Within r²SCAN, Pt2CuAl6 [P-3m1] is found to have a density of electronic states g(E) within roughly 0.4 eV on either side of the Fermi level of 0.319 states/eV per atom. Mn2NiPd3Ge3 [Amm2] was studied in GGA-PBEsol, where its mean interatomic distance between nickel and its 13 nearest neighbouring atoms equals 2.754 Å. A (010)-oriented surface of AgAlSSe [Cc] (slab thickness = 8.3 Å) was studied in PBE+D3(BJ), where its calculated energy gap equals 1.76 eV. Within GGA-PBE, the (100) surface of Sr2HfTiO6 [I4/m] (5.7 Å film) is found to have an average nearest-neighbor distance of 2.027 Å, a separation of the film's two opposite outermost atomic planes of 4.782 Å and a minimum interatomic distance of 1.772 Å. Within GGA-PBEsol, cuprite (cuprous oxide) is found to have a lattice constant a of 4.225 Å, a ρ_calc of 6.300 g/cm3, an average nearest-neighbor distance of 1.830 Å and a minimum interatomic distance of 1.830 Å. In the lab, it shows a = 4.2 Å (cubic) and a density of 6.14 g/cm³ (cuprite, 298 K, specific gravity). A two-dimensional crystal of Bi3SbTe6 [Cm] (2L) was studied in PBE+D3(BJ), where its cleavage energy Ecl equals 0.46 J m-2. A (100)-oriented surface of Ti2PtPdSi2 [Pmn2_1] (slab thickness = 5.7 Å) was studied in GGA-PBE, where its average nearest-neighbor distance equals 2.471 Å, its separation of the film's two opposite outermost atomic planes equals 4.058 Å and its minimum interatomic distance equals 2.330 Å. The (11-20) surface of Cd2SSe [P3m1] (4.2 Å film) was studied in DFT-LDA (remark: doubtful: it includes the strain energy of another functional's geometry), where its surface energy per unit area equals 0.39 J m-2. In3AlGa2S3Se3 [Cm] was studied in PBE+D3(BJ), where its average layer spacing d_avg equals 8.046 Å. Within r²SCAN, Ti substituting for Hf in HfRh3 [Pm-3m] (1 in 8) is found to have a density of electronic states g(E) within roughly 0.4 eV on either side of the Fermi level of 0.801 states/eV per atom. A sheet of InGaSSe [R3m] (4 layers) was studied in r²SCAN+D4 (remark: doubtful), where its VBM depth below vacuum equals 5.70 eV. Within MACE-MPA-0 (machine-learned potential), the neutral In vacancy in rock-salt indium monotelluride (indium-rich, 32 atoms/cell) is found to have an E_f of 0.41 eV. Within GGA-PBEsol, a neutral Pt-on-Al antisite (13-fold site) in Pt3Zn3Al2 [Pm] (32-atom cell, from the pure elements) is found to have an E_f of 0.82 eV. ordered Ge0.5Si0.5O2 [Pc] was studied in GGA-PBEsol, where its lattice constant a equals 5.023 Å, its cell parameter along the b axis equals 5.102 Å, its cell parameter along the c axis equals 8.624 Å, its ρ_calc equals 3.042 g/cm3, its average nearest-neighbor distance equals 1.645 Å and its conventional unit cell angle β equals 125.6 °. Within PET-MAD-S 1.6 (machine-learned potential), vacancy-ordered double perovskite cesium hexachloroplatinate is found to have a formation energy of -1.54 eV per atom. Within GGA-PBEsol, the (010) surface of TaVH [Cm] (8.0 Å film) is found to have a surface energy per unit area of 2.88 J m-2. Within SevenNet-l3i5 (machine-learned potential), TiNbSi2 [Immm] (remark: without LO-TO splitting) is found to have a maximum zone-center phonon frequency (no LO-TO splitting) of 335 cm⁻¹. Pb2TiSnO6 [I4mm] was studied in HSE, where its calculated largest energy gap near the Fermi level equals 3.303 eV and its calculated HOMO-LUMO energy gap ΔEHL equals 3.303 eV. A (0001)-oriented surface of Sr3CrN3 [P6_3/m] (slab thickness = 13.1 Å) was studied in GGA-PBE (remark: doubtful), where its average nearest-neighbor distance equals 2.119 Å, its separation of the film's two opposite outermost atomic planes equals 10.46 Å and its minimum interatomic distance equals 1.725 Å. Within GGA-PBE, the (11-20) surface of AlGaN2 [P3m1] (7.9 Å film) is found to have a VBM depth below vacuum of 5.68 eV. A neutral Pb-on-Se antisite in Li4PbSe2I2 [P4/mmm] (36-atom cell, from the pure elements) was studied in GGA-PBE (remark: doubtful: it includes the strain energy of another functional's geometry), where its E_f equals 4.30 eV. Within r²SCAN, neutral antisite Nb on the Ti sublattice (14-fold site) in Ti5Nb [P6/mmm] (titanium-rich, 36 atoms/cell) is found to have an E_f of 0.16 eV. Within PBE+D3(BJ), ordered HfS0.5SeTe0.5 [Pm] is found to have an average layer spacing d_avg of 6.295 Å. Within MACE-MPA-0 (machine-learned potential), lead titanate (PbTiO3) [R3m] is found to have an atomic volume of 13.0 Å^3/atom. In experiments on PbTiO3 (P4mm), the volume is 12.63 Å³/atom (diffraction). Within GGA-PBE, a C substitutional on N (site 6 of 6) in Hf3ZrTi2N6 [Pm] (sublattice concentration 1/12) is found to have a lattice constant a of 5.482 Å, a cell parameter along the b axis of 3.168 Å, a cell parameter along the c axis of 7.733 Å, an average distance from the dopant site to its 6 nearest neighbors of 2.197 Å and a volumetric strain based on volume per atom of 0.581 %. A (001) film of ScN (about 14 Å thick, with Al for the outermost Sc) was studied in GGA-PBEsol, where its conduction band minimum below the vacuum level equals 5.22 eV. Ti3W2Si3 [P6_3/mcm] was studied in r²SCAN, where its ρ_calc equals 8.177 g/cm3, its average nearest-neighbor distance equals 2.546 Å, its lattice constant a equals 7.390 Å, its cell parameter along the c axis equals 5.114 Å and its mean interatomic distance between tungsten and its 8 nearest neighbouring atoms equals 2.597 Å. The (11-20) surface of Zn5SSe2Te2 [R3m] (8.1 Å film) was studied in AM05 (remark: doubtful: it includes the strain energy of another functional's geometry), where its surface energy per unit area equals 0.29 J m-2. Within GGA-PBEsol, a (010)-oriented surface of thenardite (sodium sulfate) [Fddd] (slab thickness = 7.3 Å) is found to have a VBM depth below vacuum of 6.34 eV. ordered Li2Si0.5Ge0.5O3 [Cm] was studied in GGA-PBEsol, where its vL (polycrystal) equals 6.714 km s⁻¹, its transverse sound velocity vt of the polycrystalline aggregate equals 3.855 km s⁻¹ and its elastic Debye temperature θD equals 587.4 K. Within GGA-PBEsol, neutral antisite In on the Sc sublattice (site 2 of 2) in YInSc4N6 [Cmmm] (pure-element reservoirs, 24-atom supercell) (remark: doubtful: it includes the strain energy of another functional's geometry) is found to have an E_f of 4.65 eV. Within PBE+D3(BJ), Sb2Se2S [Pnma] is found to have a calculated energy gap of 0.89 eV. In the lab, Sb2Se2S (alloy, Pnma) shows a band gap of 1.25 eV (nanostructure, optical absorption).